HSE06 gives monoclinic Tl3AgNa2S6 [C2/m] (biaxial ε_∥ = +1.5%, (001) plane) a mean atomic volume of 22.1 Å^3/atom.
r2SCAN gives ScSbS2 [C2/c] a mean atomic volume of 23.8 Å^3/atom.
r2SCAN predicts that AgCu2F4 [P-42m] (at 1 GPa) has a mean atomic volume of 16.4 Å^3/atom.
HISS gives tetragonal Al4Pd5Y [P4/mmm] (uniaxially strained by -1.5% along [100]) a mean atomic volume of 15.4 Å^3/atom.
r2SCAN predicts that hexagonal Al6CoGe2 [P-62m] (P-62m configuration, 50% heteroatomic pairs) has a mean atomic volume of 15.7 Å^3/atom.
r2SCAN gives orthorhombic AgLiSr2P2 [Pmm2] a mean atomic volume of 23.1 Å^3/atom.
PBEsol predicts that rhombohedral GaIn6N7 [R3] (uniaxially strained by +1.2% along [1-100]) has a mean atomic volume of 14.9 Å^3/atom.
HSE06 gives trigonal plutonium sesquioxide (Pu2O3) [P-3m1] (remark: doubtful: it relaxed to a cell whose proportions differ from the given one's by over 8%) a mean atomic volume of 14.4 Å^3/atom. Experimentally, it has a volume of 15.21 Å³/atom (diffraction).
PBEsol predicts that monoclinic Mo3WN4 [C2/m] (uniaxially strained by -1% along [001]) has a mean atomic volume of 9.8 Å^3/atom.
r2SCAN gives γ-cesium lead iodide (biaxial ε_∥ = +0.75%, (001) plane) a mean atomic volume of 47.0 Å^3/atom. Experiment gives unstrained CsPbI3 (Pnma) a volume of 44.39 Å³/atom (293 K, diffraction).
PET-OMat-S+D3(BJ) (machine-learned potential) gives C3I3N3 [R-3c] (at 3 GPa) a mean atomic volume of 18.1 Å^3/atom.
PET-OMat-S (machine-learned potential) predicts that tetragonal GeSb2Se4 [I-4m2] has a mean atomic volume of 26.8 Å^3/atom.
PET-OMat-S (machine-learned potential) predicts that tetragonal AlCuCoRu [P4mm] has a mean atomic volume of 12.4 Å^3/atom.
MEAM (force field) predicts that D022 Pt3V (uniaxially strained by -3% along [001]) has a mean atomic volume of 14.3 Å^3/atom. As measured, unstrained Pt3V (I4/mmm) has a volume of 14.58 Å³/atom (diffraction).
HSE06 gives bcc vanadium (biaxial ε_∥ = +1%, (111) plane) a mean atomic volume of 12.7 Å^3/atom. Experiment gives unstrained V (Im-3m) a volume of 13.86 Å³/atom (diffraction).
HSE06 gives cubic niobium dioxide (NbO2) [Fm-3m] a mean atomic volume of 10.1 Å^3/atom. In experiments on NbO2 (I41/a), the volume is 11.68 Å³/atom (diffraction).
SevenNet-0 (machine-learned potential) gives tetragonal ZnNiPtTi [I-4m2] (remark: doubtful: it relaxed to a cell whose proportions differ from the given one's by over 8%) a mean atomic volume of 14.0 Å^3/atom.
PET-OMat-S (machine-learned potential) predicts that tetragonal yttrium disilicide (biaxial ε_∥ = +1.2%, (001) plane) has a mean atomic volume of 19.4 Å^3/atom. Experimentally, unstrained YSi2 (P6/mmm) has a volume of 17.53 Å³/atom (diffraction).
CHGNet 0.3.0 (machine-learned potential) predicts that hexagonal SnCuU [P63/mmc] (biaxial ε_∥ = +2%, (0001) plane) has a mean atomic volume of 19.7 Å^3/atom.
HSE06 predicts that Al5NAs2P2 [R3m] has a mean atomic volume of 19.2 Å^3/atom.
PET-OMAD-S (machine-learned potential) predicts that monoclinic Hg2Cd2MgS5 [C2/m] has a mean atomic volume of 19.6 Å^3/atom.
MS-PBEl predicts that orthorhombic HfMn2TeO8 [Cmmm] has a mean atomic volume of 11.3 Å^3/atom.
PBEsol gives Ba4PBiO [I4mm] a mean atomic volume of 33.7 Å^3/atom.
HSE06 predicts that cubic TiHfYKO6 [F-43m] (under an applied pressure of 4 GPa) has a mean atomic volume of 12.2 Å^3/atom.
HSE06 gives orthorhombic GaInSc2N4 [Ima2] (under an applied pressure of 5 GPa) a mean atomic volume of 13.5 Å^3/atom.
SevenNet-0 (machine-learned potential) gives hexagonal SnGaLa [P6/mmm] a mean atomic volume of 27.1 Å^3/atom.
rev-vdW-DF2 predicts that hexagonal MoWTa2Se8 [P-6m2] (uniaxially strained by -1.6% along [11-20]) has a mean atomic volume of 21.1 Å^3/atom.
PBEsol predicts that cubic SnCoIrMn [F-43m] (uniaxially strained by -1% along [110]) has a mean atomic volume of 14.2 Å^3/atom.
PET-OMat-S (machine-learned potential) predicts that tetragonal SnLa4Se3 [I4/mmm] (uniaxially strained by -1.5% along [110]) has a mean atomic volume of 30.2 Å^3/atom.
rVV10 gives tetragonal Sb5Se2 [I4/mmm] a mean atomic volume of 30.5 Å^3/atom.
LDA predicts that orthorhombic CuAgNiCo [Pmm2] (uniaxially strained by +1% along [001]) has a mean atomic volume of 11.9 Å^3/atom.
PBEsol predicts that tetragonal Pt6CrV [P4/mmm] (biaxial ε_∥ = +0.75%, (001) plane) has a mean atomic volume of 14.6 Å^3/atom.